When substitutional Mn on the Mg site in chalcopyrite MgGeP$_2$ (1 of 8 replaced) is calculated with DFT (r2SCAN), the cell spin magnetic moment is 5.001 μB and the maximum site-projected spin moment is 4.232 μB. We ran vdW-DF-cx on Ti4Mn3Ir (Pmmm) and found that its N(E) within ~0.4 eV of E$_F$ is 0.845 states/eV per atom, its spin polarisation near the Fermi level is -24.60 % and its maximum site-projected spin moment is 0.521 μB. When a neutral vacancy on the Sn sublattice in intermetallic Pd$_5$Sn (R32) (24 atoms per supercell) is calculated with DFT (PBEsol), the N(E) within ~0.4 eV of E$_F$ is 1.170 states/eV per atom. We ran DFT (r2SCAN) on Bi1 Cu2 La1 O2 Te2 (P4mm) and found that its unit-cell edge length a is 4.113 angstrom and its lattice parameter c is 9.483 angstrom. When Pb2 S3 Se3 Sn4 (P$\bar{3}$m1) is calculated with HISS+SOC, the calculated E$_{LUMO}$ − E$_{HOMO}$ is 0.186 eV. When a two-dimensional crystal of platinum palladium selenide (PtPdSe$_4$) (C2/m) (2-layer slab) is calculated with r²SCAN+D3(BJ), the E$_{vac}$ − E$_F$ is 5.1 eV. We ran mTASK on neutral K on the Cs site in cesium potassium rhodium oxide (CsK$_2$RhO$_2$) (I4/mmm) (30 atoms per supercell) and found that its cell spin magnetic moment is 10 μB and its maximum site-projected spin moment is 1.417 μB. When a neutral vacancy on the Pd sublattice (site 1 of 3) in Ge3 La2 Pd4 Si1 (P$\bar{4}$m2) (30-atom cell, chemical potentials of the pure elements) is calculated with DFT (PBEsol), the formation energy E$_f$ is 1.9 eV. When MgHgS2 (Pna21) is calculated with DFT (PBEsol), the min. optical phonon freq. at Γ (imag. as negative) is 27.65 cm^-1. When the (100) surface of KFeAgF6 (C2) (11.8 Å film) is calculated with hybrid DFT (HSE06), the E$_{vac}$ − E$_{CBM}$ is 6.4 eV. When ScFe4P2 (P42/mnm) is calculated with DFT (LDA), the N(E) within ~0.4 eV of E$_F$ is 1.063 states/eV per atom, the spin polarisation near the Fermi level is -3.48 % and the maximum site-projected spin moment is 0.440 μB. We ran hybrid DFT (HSE06) on substitutional Cd on the Au site in potassium gold copper arsenide (K$_4$AuCuAs$_2$) (C2/m) (1 of 4 replaced) and found that its calculated largest energy gap near the Fermi level is 1.475 eV and its calculated E$_{LUMO}$ − E$_{HOMO}$ is 0.000 eV. When substitutional Mn on the Ge site in A15 Cr$_3$Ge (1 of 8 replaced) is calculated with DFT (r2SCAN), the N(E) within ~0.4 eV of E$_F$ is 0.729 states/eV per atom, the spin polarisation near the Fermi level is 1.58 % and the maximum site-projected spin moment is 2.786 μB. We ran r²SCAN+rVV10 on Co2 In1 Ni2 Sb2 Sn1 (Pmm2) and found that its average volume per atom is 17 Å3/atom. When substitutional As on the Sn site in tin titanium oxide (Sn$_2$TiO$_4$) (P4$_2$/mbc) (1 of 8 replaced) is calculated with hybrid DFT (HSE06) (remark: doubtful: a hybrid seldom loses a moment, so this one has probably kept a false state from its start), the calculated largest energy gap near the Fermi level is 0.605 eV, the calculated E$_{LUMO}$ − E$_{HOMO}$ is 0.000 eV, the cell spin magnetic moment is 0.000 μB and the maximum site-projected spin moment is 0.190 μB. As measured, Sn2TiO4 (P42/mbc) has an optical gap of 1.5 eV (roughly, the onset of the photovoltage, at an unstated temperature, by surface photovoltage spectroscopy, on a powder). We ran DFT (r2SCAN) on Cs1 K2 Pd2 Rb1 Te4 (C2) (remark: doubtful) and found that its average electron effective mass is 0.48 m₀. When neutral Zr on the Hf site in Hf1 Se3 Te1 Zr1 (C2/m) (36-atom cell, chemical potentials of the pure elements) is calculated with r²SCAN+D3(BJ)-ATM, the formation energy E$_f$ is -0.1 eV. When tantalum tungsten carbide (Ta$_2$W$_3$C$_5$) (P$\bar{6}$m2) is calculated with DFT (PBEsol), the formation energy from the elements is -0.2 eV per atom. We ran r²SCAN+rVV10 on substitutional Pd on the Pt site in intermetallic Ba$_6$PtNi (P$\bar{3}$1c) (1 of 4 replaced) and found that its N(E) within ~0.4 eV of E$_F$ is 0.837 states/eV per atom. We ran hybrid DFT (HSE06) on intermetallic MnFePt$_2$Ni$_8$ (C2/m) and found that its formation energy from the elements is -0.3 eV per atom. We ran DFT (r2SCAN) on the intermetallic MgSc$_2$Au$_2$(100) surface (P4/mbm) (15.3 Å thin film) and found that its E$_{vac}$ − E$_F$ is 3.5 eV. We ran hybrid DFT (HSE06) on a slab model of the (100) surface of intermetallic Zr$_2$Co$_2$Sn (film thickness ~11 Å, plane indexed on the ordered lattice) and found that its N(E) within ~0.2 eV of E$_F$ is 0.468 states/eV per atom. When As1 Rh1 Te1 (Pca2$_1$) is calculated with hybrid DFT (HSE06), the average volume per atom is 19 Å3/atom. We ran hybrid DFT (HSE06) on Fe2 La1 O12 Sr3 Ta2 (P1) and found that its N(E) within ~0.4 eV of E$_F$ is 0.021 states/eV per atom, its spin polarisation near the Fermi level is -100 % and its maximum site-projected spin moment is 4.189 μB. We ran DFT (r2SCAN) on Sb substituting for As in La5In2As (I4/mcm) (1 in 4) and found that its unit-cell edge length a is 8.805 angstrom, its lattice parameter c is 12.88 angstrom, its mean distance between the dopant and its 10 nearest neighbours is 3.496 angstrom and its ΔV/V (per-atom volumes) is 1.325 %. When the intermetallic CrRh$_4$(110) surface (I4/m) (12.6 Å thin film) is calculated with BLYP, the net magnetic moment μ is 0.3 μB/atom. We ran r²SCAN+SOC on the intermetallic BaAuSn(11$\bar{2}$0) surface (P6$_3$/mmc) (4.7 Å thin film) and found that its N(E) within ~0.2 eV of E$_F$ is 1.089 states/eV per atom. We ran BEEF-vdW on uranium palladium sulfide (U$_2$PdS$_4$) (Fdd2) and found that its maximum site-projected spin moment is 2.049 μB. When substitutional Na on the Ca site in strontium calcium tin oxide (SrCaSn$_2$O$_6$) (Pmn2$_1$) (1 of 4 replaced) is calculated with DFT (PBEsol) (remark: doubtful), the cell spin magnetic moment is 0.193 μB and the maximum site-projected spin moment is 0.014 μB. We ran hybrid DFT (HSE06) on H substituting for O (5-fold site) in Ca2ZrO4 (Pbam) (1 in 16) and found that its unit-cell edge length a is 5.716 angstrom, its lattice constant b is 9.822 angstrom, its lattice parameter c is 3.303 angstrom, its average nearest-neighbor distance at the doped site is 2.129 angstrom and its ΔV/V (per-atom volumes) is 0.141 %. When Al substituting for Pb in PbSnS2 (P21/c) (1 in 8) is calculated with DFT (LDA) (remark: doubtful), the cell spin magnetic moment is 0.231 μB and the maximum site-projected spin moment is 0.048 μB. When cadmium magnesium zinc sulfide (CdMgZnS$_3$) (Pm) is calculated with vdW-DF3-opt1 (remark: doubtful: it includes the strain energy of another functional's geometry), the formation energy from the elements is -1.0 eV per atom.